Computed values

r2SCAN with the RPA's correction run on CaHf4N6 (C2/m, no. 12), neutral nitrogen vacancy finished: energy of a vacancy of N with the RPA's correction = 3.45 eV
r2SCAN+U run on inverse trirutile Cr2WO6 finished: net moment = 0.00 μB per atom
DFT-r2SCAN run on MnFeGa2 (Pmmm, no. 47) finished: density = 7.70 g/cm³, energy above competing phases = 14 meV/atom, cohesive energy = 3.56 eV/atom, states at Fermi level = 0.27 per eV per atom
HSE06+D3 run on Pd4Te3I4 (P-1, no. 2) finished: calculated band gap = 1.10 eV
DFT-r2SCAN run on ErSF (P4/nmm, no. 129) finished: volume = 15.7 Å³ per atom [experiment: volume = 15.94 Å³/atom (diffraction)]
DFT-r2SCAN run on Ta4Nb2C5 (C2/m, no. 12), dilute Sr dopant finished: heat of solution of Sr = 2.92 eV, heat of solution of Sr at saturation = 2.92 eV, change of volume by one atom of Sr = 9.8 Å³
DFT-r2SCAN run on TiCo4Ga3 (I4/mmm, no. 139) finished: density = 8.53 g/cm³, energy above competing phases = 5 meV/atom, cohesive energy = 4.36 eV/atom, states at Fermi level = 0.28 per eV per atom
DFT-r2SCAN run on Co8RhGe8Te7 (P1, no. 1) finished: energy of formation = -0.01 eV per atom
r2SCAN+U run on olivine-type CaMnGeO4 finished: energy of a vacancy of O in a face = 3.65 eV
r2SCAN+D4 run on HfCl (R-3m) finished: volume = 22.1 Å³ per atom
DFT-r2SCAN run on MgCoGa2 (Cmcm, no. 63), (010) surface plane, spin-paired calculation finished: work function = 3.24 eV
DFT-r2SCAN run on Tl2ZnSnS4 (I-42m, no. 121) finished: energy of formation = -0.60 eV per atom
the study of a defect (r2SCAN, against HSE06's band edges) run on wurtz-stannite Ag2CdSiS4, carbon at an interstitial site finished: defect's formation energy in mid-gap, under the growth that favours it = 3.27 eV, interstitial's formation energy in mid-gap, from its element = 3.27 eV
DFT-HSE06 run on Pb5Zr4TiO15 (Cm, no. 8) finished: net moment = 0.00 μB per atom
DFT-r2SCAN run on γ''-NbNi3 finished: energy of formation = -0.27 eV per atom [experiment: NbNi3 (Pmmn): formation enthalpy = -130 kJ/mol (give or take 0.049, by calorimetry)]
DFT-r2SCAN run on Cr7IrN16 (Amm2, no. 38) finished: shear modulus = 160 GPa, Young's modulus = 367 GPa
DFT-r2SCAN run on MgZn3O4 (Pmn21), (100) surface finished: surface energy = 1.27 J/m²
r2SCAN+rVV10 run on Sc2SiTe (I4_1/amd, no. 141), (101) surface plane finished: surface energy = 0.86 J/m²
DFT-r2SCAN run on Co24OS32 (Cm, no. 8), spin-paired calculation finished: volume = 14.0 Å³ per atom
DFT-r2SCAN run on SrV4O10 (P-1) (remark: the magnetic order is undecided) finished: net moment = 0.13 μB per atom
DFT-r2SCAN run on V2FeGe (Ama2), (110) surface finished: work function = 4.14 eV
DFT-HSE06 run on TaVI6 (R3, no. 146) finished: calculated least direct gap = 1.17 eV, calculated band gap with spin-orbit coupling = 1.05 eV
DFT-HSE06 run on Sb3AsTe6 (P2_1/m, no. 11) finished: calculated least direct gap = 0.47 eV, calculated band gap with spin-orbit coupling = 0.30 eV
r2SCAN0 run on Ba2SrO3 (Immm, no. 71) finished: volume = 19.6 Å³ per atom
r2SCAN+rVV10 run on scheelite-type AgReO4 finished: density = 7.36 g/cm³, energy above competing phases = -151 meV/atom, cohesive energy = 5.19 eV/atom [experiment: density = 7.05 g/cm³ (298 K)]
DFT-r2SCAN run on aragonite-type SrCO3, spin-paired calculation finished: density = 3.80 g/cm³, cohesive energy = 6.05 eV/atom [experiment: SrCO3 (strontianite, Pnma): density = 3.7 g/cm³]
DFT-r2SCAN run on Cu2GeTeS2 (Imm2, no. 44), neutral tellurium vacancy, Te-rich chemical potentials finished: defect formation energy = 1.01 eV
DFT-r2SCAN run on MoCrB2 (I4_1md, no. 109) finished: volume = 9.4 Å³ per atom
DFT-r2SCAN run on RbNaTe5 (Cm, no. 8), (201) surface plane (remark: perhaps lowered by a distortion) finished: surface energy = 0.18 J/m²
spin-polarised G₀W₀@r2SCAN (with r2SCAN+U's spin-orbit coupling added) run on Sc3VO6 (R-3), start: r²SCAN finished: band gap by G0W0 from r2SCAN with spin-orbit coupling = 2.24 eV, splitting of the conduction edge between the spins by G0W0 from r2SCAN with spin-orbit coupling = 0.92 eV, margin from the conduction edge up to the lowest empty d level by G0W0 from r2SCAN with spin-orbit coupling = 0.00 eV
DFT-HSE06 run on CdCrO4 (I4_1/a, no. 88) finished: calculated least direct gap = 2.88 eV, calculated band gap with spin-orbit coupling = 2.66 eV
DFT-HSE06 run on Ca5Al2Sb6 (Pbam) finished: calculated band gap = 0.63 eV [experiment: optical gap = 0.65 eV (Ca5Ga2As6 type, optical absorption)]